Simulation summary

We ran r2SCAN+rVV10 on Pd substituting for Ti in L12 TiAl3 (Pm-3m) (1 in 8) and found that its ΔE_sub is 0.50 eV.
When Se substituting for N in CrMo2CN2 (P-6m2) (1 in 8) is calculated with optB88-vdW (remark: doubtful), the density of states within about 0.4 eV of the Fermi energy is 0.500 states/eV per atom, the electron spin polarization in an energy window around EF is 8.55 %, the total spin moment ms of the cell is 0.825 μ_B and the highest spin magnetic moment among all atomic sites is 2.584 μ_B.
We ran GAM on the (100) facet of CsRbCaCl₄ (I4mm, tetragonal) (10.6 Å thick) and found that its ionisation energy is 6.14 eV.
We ran HSE06 on a Ge-for-Al substitution (site 1 of 2) in In₃AlAs₄ (Pm, monoclinic) (1 in every 4 substituted) (remark: doubtful: it includes the strain energy of another functional's geometry) and found that its ΔE_sub is 1.90 eV.
We ran PBEsol on Al substituting for Hg (site 1 of 3) in CdHgTe2 (Pm) (1 in 6) and found that its ΔE_sub is 0.08 eV.
When a neutral Pd vacancy (next to 8 Pd and 4 Sn) in CrPd6Sn (P4/mmm) (32-atom cell, from the pure elements) is calculated with LDA (remark: doubtful: it includes the strain energy of another functional's geometry), the formation enthalpy is 1.38 eV.
We ran HSE03 on the (110) facet of Ti₃Ru (P4/mmm, tetragonal) (6.4 Å thick) and found that its computed band gap is 0.00 eV.
We ran r2SCAN+D3(BJ) on the (101) surface of LaRhSb2 (P4/nmm) (12.0 Å film) and found that its electron work function is 4.13 eV.
When a neutral Cu vacancy (site 1 of 2) in Cu3VS2Te2 (Cmm2) (32-atom cell, from the pure elements) is calculated with SevenNet-0 (machine-learned potential), the formation enthalpy is 0.63 eV.
We ran HSE06 on the (112̄0) facet of Co₂NiCu₃ (P3m1, trigonal) (4.9 Å thick) and found that its computed band gap is 0.00 eV.
We ran SevenNet-l3i5 (machine-learned potential) on Na₄Ag₂SbBi (Amm2, orthorhombic) and found that its Hill-averaged shear modulus GH is 9.77 GPa, its Hill-averaged Young's modulus is 25.78 GPa, its Poisson's ratio (Hill) is 0.319, its vL (polycrystal) is 2.763 km s⁻¹, its polycrystalline shear wave velocity is 1.426 km s⁻¹ and its θD from elastic constants is 157.3 K.
When Ba2InTe4 (P21/m) is calculated with r²SCAN, the unit cell dimension a is 8.370 Å, the unit-cell parameter b is 6.833 Å, the lattice constant c is 9.966 Å, the density ρ is 5.496 g/cc, the average nearest-neighbor distance ⟨dNN⟩ is 3.004 Å and the ∠(a, c) of the conventional cell is 107.4 °.
We ran PBEsol on the (112̄0) facet of La₂RhAs₂ (P6₃/mmc, hexagonal) (8.5 Å thick) and found that its computed band gap is 0.00 eV.
When a neutral In vacancy (6-fold site) in CdInGaO4 (Cm) (28-atom cell) is calculated with vdW-DF-cx, the total spin moment ms of the cell is 3 μ_B and the highest spin magnetic moment among all atomic sites is 0.526 μ_B.
We ran WC on MnCo₂Ge (Fm3̄m, cubic) and found that its computed band gap is 0.00 eV. In the lab, it shows a band gap of 0 eV (L21 Heusler, metallic, no gap).
When a Cl-for-S substitution (site 3 of 3) in Cd₅S₃Te₂ (Cm, monoclinic) (1 in every 9 substituted) is calculated with PBEsol, the ΔE_sub is 0.49 eV.
We ran r2SCAN+SOC on a Sb-for-Si substitution (4-fold site) in Ca₂Rh₄AlSi₃ (C222, orthorhombic) (1 in every 9 substituted) and found that its density of states within about 0.4 eV of the Fermi energy is 0.410 states/eV per atom.
We ran HSE06 on the (010) facet of Ga₃BNAs₃ (Cm, monoclinic) (9.1 Å thick) and found that its ionisation energy is 5.31 eV.
When Nb substituting for V in VMo3 (Fm-3m) (1 in 8) is calculated with HSE06, the ΔE_sub is 0.23 eV.
When a Sn-for-Al substitution (site 4 of 4) in Sc₃InAl₄N₈ (Cm, monoclinic) (1 in every 8 substituted) is calculated with r²SCAN, the ΔE_sub is 4.33 eV.
We ran LDA on a nanosheet of MnGeS₄ (C2/m, monoclinic) (1L) and found that its density of states within about 0.2 eV of the Fermi energy is 0.262 states/eV per atom, its electron spin polarization in an energy window around EF is 6.95 % and its highest spin magnetic moment among all atomic sites is 2.614 μ_B.
We ran EV93 on NbPtSi (Pnma) and found that its density of states within about 0.4 eV of the Fermi energy is 0.562 states/eV per atom.
When Hf₂Zr₁₆Zn₃N₃ (P1̄, triclinic) (two solute atoms far from each other) is calculated with r²SCAN, the shortest Hf···Hf pair distance d_min is 4.447 Å.
When Ba substituting for Y in YRhH6 (R-3m) (1 in 4) is calculated with PBEsol, the unit cell dimension a is 4.503 Å, the lattice constant c is 11.52 Å, the average distance from the dopant site to its 12 nearest neighbors is 2.601 Å and the per-atom volume change ΔV/V0 is 6.922 %.